rutile MgF2 (P42/mnm), +3% biaxial strain in the (110) plane, other dimensions held by DD-r2SCANH → calculated electronic band gap 13.22 eV [experiment: unstrained MgF2 (P42/mnm): band gap = 12.2 eV]
monoclinic Cu2GeS3 (Cc), -2% biaxial strain in the (100) plane by HSE06 → calculated electronic band gap 1.57 eV [experiment: unstrained Cu2GeS3 (Cc): band gap = 1.65 eV (powder, 295 K, quantum-efficiency edge)]
ordered LiSn0.5Ge0.5S2 (Cm), -1.5% (100) biaxial strain by r2SCAN → calculated electronic band gap 2.24 eV
Mn3Si (Fm-3m), +0.5% uniaxial strain along [111] by LDA → calculated electronic band gap 0.00 eV [experiment: unstrained Mn3Si (Fm-3m): band gap = 0 eV (metallic, no gap)]
Y2OS2 (P21/c) by AM05 → calculated electronic band gap 2.49 eV
Sr2Hf2ZrO8 (C2/m), using the Ba2Hf2ZrO8 cell parameters by PBEsol → calculated electronic band gap 3.93 eV
Rb2TlRuF6 (Fm-3m) by r2SCAN → calculated electronic band gap 0.00 eV
Zr3GeP (Cmcm) by BEEF-vdW → calculated electronic band gap 0.00 eV
C15H10O2 (P-1), at p = 0.5 GPa by GW (G0W0 from r2SCAN) → calculated electronic band gap 3.49 eV
GeBiSbTe4 (P21/m) by rev-vdW-DF2 → calculated electronic band gap 0.34 eV [experiment: GeBiSbTe4 (trigonal, R-3m): band gap = 0.2 eV]
InGaAl3Sb5 (R3m), R3m order with 21% unlike pairs by MGGAC → calculated electronic band gap 1.18 eV
VSn3Se5Te3 (P3m1) by HSE03 → calculated electronic band gap 0.00 eV
CuInSe2 (C2/m) by HSE06 → calculated electronic band gap 0.00 eV [experiment: CuInSe2 (tetragonal, I-42d): band gap = 1.01 eV (direct)]
B6P5As (Cm), strained +3.38% in shear between [001] and [010] by HSE06 → calculated electronic band gap 1.57 eV
ordered Cs0.5K0.5ZnP (P-3m1) by HSE06 → calculated electronic band gap 1.39 eV
CsKSF6 (P312) by DD-RSH-CAM → calculated electronic band gap 8.44 eV
Cs2InBiI6 (R3), +1.5% shear strain between [1-100] and [0001] by optB88-vdW (remark: doubtful: the cells may differ in a second way, such as a distortion that only some of them made, so their differences needn't come from the stated change) → calculated electronic band gap 0.53 eV
NiAgPd2In2 (P3m1), +2% (11-20) biaxial strain by HSE06 → calculated electronic band gap 0.00 eV
InSb3S3Te3 (Pm) by r2SCAN0 → calculated electronic band gap 1.13 eV
Ga2AlP2As (I4/mmm), using the In2AlP2As cell parameters by HSE06 → calculated electronic band gap 0.00 eV
Cd3SbCl3 (Pm-3m) by LDA → calculated electronic band gap 0.00 eV
Pb3Sc4O9 (R3) by HLE16 → calculated electronic band gap 3.17 eV
theta-TaN (P-6m2), -3.6% (10-10) biaxial strain by HSE06 (remark: doubtful) → calculated electronic band gap 0.28 eV [experiment: unstrained TaN (ε, hexagonal B35): band gap = 0 eV (a metal, no gap)]
Ta5Hf2 (I4/mmm) by r2SCAN → calculated electronic band gap 0.00 eV